Compound  Space group  Method  Theoretical band gap [eV]  lab value
Be₄SeTe₃  P4̄m2, tetragonal  r2SCAN  2.31  -
Cl₄CuIn  P4̄2c, tetragonal  DD-r²SCANH with spin-orbit coupling  4.10  -
Ag₂HgSSnTe₃  Cm, monoclinic  HSE06  0.55  -
CdO  Fm-3m  HSE06  0.90  optical gap 2.5 eV (direct)
BeSiP2  I-42d  GW (G0W0 from r²SCAN)  2.10  -
Na2C2O4  P21/c  r²SCAN+rVV10  3.81  -
ScRuSi  Pnma  r2SCAN  0.00  band gap 0 eV (a metal, no gap)
K3BrCl2  P-3m1  HSE06  5.86  -
CaO₄Rh₂  Pnma, orthorhombic  DD-r²SCANH with spin-orbit coupling  2.54  -
potassium tetrasilicate wadeite  -  HSE06  6.65  -
GaO₆TaTi  P4₂nm, tetragonal  r2SCAN  2.32  -
Se₂TeTl  P1̄, triclinic  HSE06+D3  0.00  -
MgSiF6  R-3  HSE06  10.41  -
BeCu₂SnTe₄  I4̄, tetragonal  HSE06  0.76  -
LiO₅Sc₄  I4/m, tetragonal  r2SCAN  0.00  -
Cd₃InLi₆  P2₁/m, monoclinic  r2SCAN  0.00  -